Computed values

With r2SCAN, we obtain for MnFe2Al in F-43m (remark: doubtful: the cell may not be fully relaxed) an a-axis length of 5.852 Å.
Calculations on B incorporated on the C sublattice in Si3CGe2 in C222_1 (1 out of 4) with r2SCAN yield an a-axis length of 5.178 Å, a unit-cell parameter b of 15.35 Å, a length of lattice vector c of 5.157 Å, a doped-site bond distance d_avg, averaged over the 4 nearest neighbours of 2.026 Å and a volume change per atom of 1.740 %.
With r2SCAN, we obtain for LaAuCu4 in F-43m an a-axis length of 7.239 Å.
Calculations on YTaN2O in Ima2 with PBEsol yield an a-axis length of 7.770 Å, a unit-cell parameter b of 5.586 Å, a length of lattice vector c of 5.638 Å, a ρ of 8.519 g/cm3, an average nearest-neighbour interatomic distance of 2.072 Å and an average distance between Y and its 5 nearest neighbours of 2.349 Å.
With r2SCAN, we obtain for Ag incorporated on the Cu sublattice (site 4 of 5) in SrMgCu10 in Pmmm (1 out of 40) an a-axis length of 4.047 Å, a unit-cell parameter b of 5.021 Å, a length of lattice vector c of 8.705 Å, a doped-site bond distance d_avg, averaged over the 11 nearest neighbours of 2.738 Å and a volume change per atom of 1.024 %.
Calculations on TiVInC in P6_3mc with r2SCAN yield an a-axis length of 3.073 Å, a length of lattice vector c of 13.80 Å, a ρ of 6.642 g/cm3, an average nearest-neighbour interatomic distance of 2.278 Å and a closest atom–atom distance of 2.045 Å.
With r2SCAN, we obtain for Al substituting for Si (site 5 of 5) in Ti3Si5C8 in Cm (1 in 10) an a-axis length of 21.28 Å, a unit-cell parameter b of 3.183 Å, a length of lattice vector c of 5.598 Å, a doped-site bond distance d_avg, averaged over the 4 nearest neighbours of 1.997 Å and a volume change per atom of 0.979 %.
Calculations on As incorporated on the Si sublattice in sillimanite (Al2SiO5) in Pnma (1 out of 4) with r2SCAN yield an a-axis length of 7.774 Å, a unit-cell parameter b of 5.823 Å, a length of lattice vector c of 7.424 Å, a doped-site bond distance d_avg, averaged over the 4 nearest neighbours of 1.809 Å and a volume change per atom of 1.190 %.
Calculations on Nb2Sn in I4/mmm with r2SCAN yield an a-axis length of 3.551 Å and a length of lattice vector c of 9.109 Å.
With r2SCAN, we obtain for Nb3WO6 in P1 an a-axis length of 4.856 Å, a unit-cell parameter b of 4.856 Å and a length of lattice vector c of 6.198 Å.
With PBEsol, we obtain for HfGa2-type TiAl2 an a-axis length of 3.934 Å and a length of lattice vector c of 24.12 Å. In experiments on it, a = 3.967, c = 24.297 Å.
With PBEsol, we obtain for MnPd3Al4 in P4/mmm an a-axis length of 2.966 Å, a length of lattice vector c of 12.36 Å, a ρ of 7.363 g/cm3, an average nearest-neighbour interatomic distance of 2.589 Å and a closest atom–atom distance of 2.526 Å.
With PBEsol, we obtain for a (001) film of Au2Cu3 (about 15 Å thick) an a-axis length of 2.760 Å, a unit-cell parameter b of 3.419 Å, an average nearest-neighbour interatomic distance of 2.555 Å and a distance between the outermost atomic planes of 12.67 Å.
With r2SCAN, we obtain for Al incorporated on the Ge sublattice (site 3 of 3) in ordered Ge0.75Si0.25 in Pmma (1 out of 24) an a-axis length of 3.978 Å, a unit-cell parameter b of 3.952 Å, a length of lattice vector c of 11.27 Å, a doped-site bond distance d_avg, averaged over the 4 nearest neighbours of 2.448 Å and a volume change per atom of 0.466 %.
Calculations on Sc3SbSe2 in C2/c with r2SCAN yield an a-axis length of 6.873 Å, a unit-cell parameter b of 11.89 Å, a length of lattice vector c of 6.868 Å, a ρ of 5.201 g/cm3, an average nearest-neighbour interatomic distance of 2.761 Å and a lattice parameter β (conventional cell) of 109.4 degrees.
Calculations on Co incorporated on the Ni sublattice (site 4 of 5) in Pt2PdNi5 in R3m (20% Co-doped) with PBEsol yield an a-axis length of 2.629 Å, a length of lattice vector c of 49.70 Å, a doped-site bond distance d_avg, averaged over the 12 nearest neighbours of 2.570 Å and a volume change per atom of 0.053 %.
Calculations on CsRbK2Pt2Te4 in C2 with HSE06 yield an a-axis length of 9.124 Å, a unit-cell parameter b of 10.76 Å, a length of lattice vector c of 8.032 Å, a ρ of 5.622 g/cm3, an average nearest-neighbour interatomic distance of 3.041 Å and an average distance between Pt and its 4 nearest neighbours of 2.650 Å.
With r2SCAN, we obtain for Ca incorporated on the Pt sublattice in Ti3Pt in Pm-3n (1 out of 8) an a-axis length of 5.080 Å, a doped-site bond distance d_avg, averaged over the 12 nearest neighbours of 3.006 Å and a volume change per atom of 3.319 %.
Calculations on Cu2GeS2Te in Imm2 with r2SCAN yield an a-axis length of 3.937 Å, a unit-cell parameter b of 11.47 Å, a length of lattice vector c of 5.545 Å, a ρ of 5.193 g/cm3, an average nearest-neighbour interatomic distance of 2.323 Å and a closest atom–atom distance of 2.246 Å.
Calculations on GdSiO in C2/m with PBEsol yield an a-axis length of 6.574 Å, a unit-cell parameter b of 3.798 Å and a length of lattice vector c of 8.620 Å.
With r2SCAN, we obtain for Ru incorporated on the Zn sublattice in zinc blende ZnTe (1 out of 16) an a-axis length of 6.108 Å, a doped-site bond distance d_avg, averaged over the 4 nearest neighbours of 2.617 Å and a volume change per atom of -0.274 %.
With PBEsol, we obtain for Rh incorporated on the Pd sublattice in L12 FePd3 (1 out of 24) an a-axis length of 3.823 Å, a doped-site bond distance d_avg, averaged over the 12 nearest neighbours of 2.690 Å and a volume change per atom of -0.235 %.
With PBEsol, we obtain for Sn incorporated on the Bi sublattice (6-fold site) in MnBi2Te4 in P-1 (1 out of 8) (remark: not the ground state) an a-axis length of 4.257 Å, a unit-cell parameter b of 7.283 Å, a length of lattice vector c of 14.46 Å, a doped-site bond distance d_avg, averaged over the 6 nearest neighbours of 3.098 Å and a volume change per atom of -1.365 %.
Calculations on Fe incorporated on the In sublattice (next to 2 N) in In5NAs4 in Imm2 (1 out of 15) with r2SCAN yield an a-axis length of 4.125 Å, a unit-cell parameter b of 20.93 Å, a length of lattice vector c of 5.773 Å, a doped-site bond distance d_avg, averaged over the 2 nearest neighbours of 2.071 Å and a volume change per atom of -1.728 %.
Calculations on Pd incorporated on the Ir sublattice in rutile IrO2 (1 out of 8) with r2SCAN yield an a-axis length of 4.495 Å, a length of lattice vector c of 3.159 Å, a doped-site bond distance d_avg, averaged over the 6 nearest neighbours of 2.023 Å and a volume change per atom of 0.279 %.
With r2SCAN, we obtain for SrHg2In2 in I4/mmm an a-axis length of 4.617 Å and a length of lattice vector c of 12.82 Å.
Calculations on D022 VAl3 with r2SCAN yield an a-axis length of 3.742 Å, a length of lattice vector c of 8.235 Å, a ρ of 3.798 g/cm3, an average nearest-neighbour interatomic distance of 2.646 Å and an average distance between Al and its 12 nearest neighbours of 2.737 Å. Measurements on VAl3 (I4/mmm) find a = 3.78, c = 8.321 Å (diffraction).
With r2SCAN, we obtain for Sc2V3O8 in C2/m an a-axis length of 10.62 Å, a unit-cell parameter b of 5.752 Å, a length of lattice vector c of 4.944 Å, a ρ of 4.348 g/cm3, an average nearest-neighbour interatomic distance of 1.980 Å and a lattice parameter β (conventional cell) of 110.3 degrees.
Calculations on In incorporated on the Al sublattice in a sheet of AlAsSiS (1 out of 12) with HSE06 yield an a-axis length of 3.649 Å, a distance between the outermost atomic planes of 4.674 Å, a doped-site bond distance d_avg, averaged over the 4 nearest neighbours of 2.544 Å and a relative variation of the area per atom of 0.570 %.
With PBEsol, we obtain for a (111) thin film of TaH2 (slab thickness of about 10 Å) an a-axis length of 3.176 Å and a distance between the outermost atomic planes of 9.348 Å.
With r2SCAN, we obtain for Au3Sn2Bi2 in C2/m an a-axis length of 12.85 Å, a unit-cell parameter b of 4.369 Å, a length of lattice vector c of 7.530 Å and a lattice parameter β (conventional cell) of 120.4 degrees.
With PBEsol, we obtain for Rb incorporated on the Ba sublattice in BaEu2NiO5 in Immm (1 out of 4) an a-axis length of 3.803 Å, a unit-cell parameter b of 5.795 Å, a length of lattice vector c of 11.09 Å, a doped-site bond distance d_avg, averaged over the 10 nearest neighbours of 2.944 Å and a volume change per atom of -0.313 %.